Computed values

compound; symmetry; case; theory; remark; result; experiment
VNiSi (110); F4̄3m; film thickness 9.6 Å; PBEsol; -; surface energy 2.18 J/m2; -
ZrV₂N₃ (101̄0); P3̄m1; film thickness 5.2 Å; PBE; -; work function 4.62 eV; -
BeHgZnTe₃ (010); Cm; film thickness 8.5 Å; LAK; doubtful: it includes the strain energy of another functional's geometry; surface energy 0.23 J/m2; -
ordered Cd₀.₅Hg₀.₅S; P4̄m2; Zn_Cd center, 1 of 8 replaced; SevenNet-l3i5+D3(BJ) (machine-learned potential); -; substitution energy -0.31 eV; -
In5AsSb4; I-4m2; -; PET-MAD-S 1.6 (machine-learned potential); -; lowest optical phonon at the zone centre (negative if imaginary) 37.57 cm⁻¹; -
SnSiO4; Cc; -; PBE; -; energy of formation -2.04 eV/atom; -
Ti₃WC₂; Ima2; -; r2SCAN; -; density of states within about 0.4 eV of the Fermi level 0.619 states/eV per atom; -
Mg₄TiN₄; P4̄3m; C_N center, doped with 6.25% carbon; PBE; -; "lattice constant a 4.862 Å; mean distance from the doped site to its 5 nearest neighbours 2.223 Å; change in volume per atom 1.087 %"; -
rock-salt AgCl; Fm-3m; -; PBEsol; -; volume 20.2 Å³/atom; volume 21.33 Å³/atom (diffraction)
Fe₇Co; Im3̄m; Ga_Co center, 1 of 4 replaced; PBE; -; substitution energy -0.30 eV; -
WMo3Se4Te4; P3m1; Bi substituting for Te (site 1 of 4), 1 in 16; rev-vdW-DF2; -; "lattice constant a 3.419 Å; lattice constant c 27.03 Å; mean distance from the doped site to its 3 nearest neighbours 2.888 Å; change in volume per atom -0.178 %"; -
ordered Si₂.₅Ge₀.₅C₂; Cm; -; PBEsol; doubtful: it includes the strain energy of another functional's geometry; energy of formation 0.53 eV/atom; -
NaBaIn₂GaP₄; P4̄2m; -; LDA; doubtful: it includes the strain energy of another functional's geometry; energy of mixing from NaBaIn3P4 and NaBaGa3P4 in the P-43m structure -14.74 meV/atom; -
ordered In₀.₅Ga₀.₅Se; R3m; 2D form, 4L; r²SCAN+D3(BJ); -; "mean distance to the nearest neighbour 2.555 Å; height between the outermost atoms 29.85 Å; mean spacing of the layers 8.262 Å"; -
matlockite (PbFCl); P4/nmm; In_Pb center, biaxial ε∥ = -1.5% on (001), 25% In; LDA; doubtful: it relaxed to a cell whose proportions differ from the given one's by over 8%; "calculated widest gap near the Fermi level 0.913 eV; calculated gap between filled and empty levels 0.000 eV"; undoped PbFCl (P4/nmm): band gap 5.2 eV (single crystal, reflection spectroscopy)
D023 ZrAl3; I4/mmm; (100) surface, 4.0 Å film; PBEsol; -; density of states within about 0.2 eV of the Fermi level 0.682 states/eV per atom; -
Ti3CrN4; P4/mmm; C substituting for N (next to 1 Cr and 5 Ti), 1 in 16; r2SCAN; -; "density of states within about 0.4 eV of the Fermi level 0.399 states/eV per atom; net spin moment of the cell 0.086 μB; largest spin moment on one atom 2.696 μB"; -
ordered HfTe₁.₇₅S₀.₂₅; -; 2D form; PBEsol; doubtful: the cell and its end members may not have kept one structure; energy of mixing from HfS2 and HfTe2 as such sheets 1.118 meV/atom; -
CaF2; Fm-3m; neutral F vacancy, 24-atom cell, F-rich; SevenNet-0 (machine-learned potential); -; defect formation energy 6.87 eV; -
CoSe (112̄0); P6₃/mmc; film thickness 5.3 Å; PBEsol; -; work function 4.95 eV; -
CuPt-ordered InGaP2; R3m; neutral P-on-In antisite, 28-atom cell; PW91; -; "calculated widest gap near the Fermi level 0.651 eV; calculated gap between filled and empty levels 0.343 eV"; undoped Ga0.5In0.5P (CuPt-ordered, R3m): band gap 1.85 eV (298 K, ordered alloy, smallest gap observed)
SrEuGe₄; I4̄m2; -; r2SCAN; doubtful: it includes the strain energy of another functional's geometry; energy of formation -0.57 eV/atom; -
SiGeO4; P21; -; SevenNet-0 (machine-learned potential); -; volume 16.2 Å³/atom; -
normal spinel MgIn₂S₄; -; -; rSCAN; doubtful: it includes the strain energy of another functional's geometry; energy of formation -1.06 eV/atom; -